Calculated properties

Compound  Space group  Case  Method  Remark  Result  measured
ordered Hf0.5Ti0.5SSe  -  two-dimensional structure  PBE  -  E_vac − E_VBM 5.50 eV  -
titanium platinum ruthenium silicide (Ti4Pt3RuSi8)  Pm  -  PET-OMat-S (machine-learned potential)  -  formation energy per atom -0.51 eV atom⁻¹  -
Al4TeSeS2  P3m1  +1.5% biaxial strain in the (0001) plane  LDA  -  lowest optical-branch frequency at the BZ center (negative for an imaginary mode) 25.51 cm⁻¹  -
lead tin phosphide (PbSnP2)  R3m  -  HSE06@PBE  -  calculated minimum direct band gap 1.224 eV  -
bismuth yttrium scandium oxide (Bi2YScO6)  P3m1  -  SevenNet-l3i5 (machine-learned potential)  without LO-TO splitting  maximum zone-center phonon frequency (no LO-TO splitting) 514 cm⁻¹  -
CdI2-type PtSe2  -  +3% biaxial strain in the (0001) plane  PBE+D3(BJ)  -  ε⊥ (normal to the (0001) plane) -3.822 %  -
AuAg2Bi2 intermetallic  Cmce  at 1 GPa  PBEsol  -  V/N 22.3 Å^3/atom  -
tetragonal PbTiO3  P4mm  +1.5% biaxial strain in the (001) plane  PBEsol  -  ε⊥ (normal to the (001) plane) -3.270 %  -
Fe3Co2Pd  P-3m1  -  r2SCAN  doubtful: it includes the strain energy of another functional's geometry  formation energy per atom -0.08 eV atom⁻¹  -
MoTeO6  Pmn21  -2% biaxial strain in the (010) plane  rev-vdW-DF2  -  V/N 12.0 Å^3/atom  -
BaClF  P4/nmm  +2.25% biaxial strain in the (001) plane  HSE06@PBE  -  calculated electronic band gap 6.93 eV  -
ordered Mg0.4Zn0.6O  I-4m2  -1.5% uniaxial strain along [001]  rigid-ion Morse (force field)  -  V/N 11.8 Å^3/atom  -
ordered Hf0.5Zr0.5O2  I-4m2  -  HSE06@PBE  -  calculated electronic band gap 6.00 eV  -
B3Ba3F3HgMg2O9  R3  -  SevenNet-0 (machine-learned potential)  -  V/N 14.7 Å^3/atom  -
tantalum vanadium oxide (TaVO5)  Pm  -  PBE  -  formation energy per atom -2.49 eV atom⁻¹  -
aluminum molybdenum oxide (Al2MoO6)  P42/mnm  -  r2SCAN  -  formation energy per atom -2.72 eV atom⁻¹  -
cobalt nickel silicide (CoNiSi2)  P21  -2.4% uniaxial strain along [100]  PBEsol  -  density of states N(E) averaged over approximately EF ± 0.2 eV 0.393 states/eV per atom; energy relative to the unstrained structure 5.141 meV/atom; σ (uniaxial, tension positive) -6.508 GPa  -
18R-ZnS  R3m  +1% uniaxial strain along [0001]  PET-MAD-S 1.6 (machine-learned potential)  -  V/N 19.7 Å^3/atom  unstrained ZnS (16-layer polytype, P63mc): volume = 19.78 Å³/atom (diffraction)
spinel Cr2CuSe4  -  +1.6% uniaxial strain along [001], other dimensions held  PBEsol  -  calculated electronic band gap 0.00 eV  unstrained Cr2CuSe4 (spinel, Fd-3m): band gap = 0 eV (metallic, no gap)
ordered AlP0.6As0.4  I-4m2  -  PET-OMAD-S (machine-learned potential)  -  incompressibility 77 GPa  -
ordered CuGa0.5Al0.5S2  I-4  +2.25% biaxial strain in the (001) plane  PBE  -  lattice parameter a 5.494 Å; unit-cell edge length c 10.34 Å; density ρ 3.746 g/cm3; nearest-neighbor distance averaged over all atoms 2.315 Å; smallest first-neighbour distance of sulfur 2.297 Å; ε⊥ (normal to the (001) plane) -2.676 %  -
indium sulfide (InS)  -  two-dimensional structure  HSE06@PBE  -  E_vac − E_VBM 6.17 eV  -
geikielite (MgO3Ti)  -  -  MACE-MPA-0 (machine-learned potential)  -  lowest optical-branch frequency at the BZ center (negative for an imaginary mode) 211.3 cm⁻¹  -
indium aluminum telluride (InAlTe3)  P63/mmc  -  PBE  -  elastic stiffness coefficient c44 18.49 GPa  -
ordered Cd0.5Hg0.5S0.5Te0.5  R3m  +3% biaxial strain in the (0001) plane  r2SCAN  -  energy relative to the unstrained structure 12.40 meV/atom; mean in-plane stress (negative in compression) 2.092 GPa  -
MgCd3S2Se2  Cm  -3% biaxial strain in the (001) plane  PW91  -  harmonic average of the effective mass of holes over crystal directions 0.296 m₀; energy relative to the unstrained structure 9.594 meV/atom; mean in-plane stress (negative in compression) -1.864 GPa  -
strontium copper oxide (Sr2CuO3)  Immm  -  PBEsol  -  V/N 14.2 Å^3/atom  volume = 14.54 Å³/atom (diffraction)
cobalt platinum nickel silicide (Co2PtNiSi4)  Pm  -1.5% biaxial strain in the (001) plane  PBEsol  -  V/N 12.2 Å^3/atom  -
AsGa3P2  P3m1  -1.6% biaxial strain in the (0001) plane  PBEsol  -  ε⊥ (normal to the (0001) plane) 0.739 %  -
Hf2N2S  P63/mmc  -  PBEsol  -  elastic stiffness coefficient c13 107.9 GPa; elastic stiffness coefficient c33 284.8 GPa; elastic stiffness coefficient c44 87.30 GPa; Hill-averaged Poisson ratio 0.309; longitudinal acoustic velocity (polycrystalline average) 5.397 km/s; polycrystalline shear wave velocity 2.835 km/s  -
hexagonal perovskite BaS3V  -  -  HSE06+D3(BJ)  -  largest single-site spin moment (m_max) 1.312 μ_B  -
BaSn intermetallic  Cmcm  -  PBEsol  -  V/N 38.4 Å^3/atom  volume = 38.53 Å³/atom (diffraction)